Simulation summary

Compound & Symmetry & Theory & Atomic volume [Å³/atom] & expt. \\
\hline
LaPd$_2$Si$_6$Th & P4mm & r²SCAN & 18.1 & - \\
KSnZn & P4/nmm & r²SCAN & 29.4 & - \\
PtSn$_2$ & Pnnm & r²SCAN & 23.6 & PtSn2 (Fm-3m): volume 22.25 Å³/atom (diffraction) \\
Ba4AlSi3 & Cm & r²SCAN & 33.3 & - \\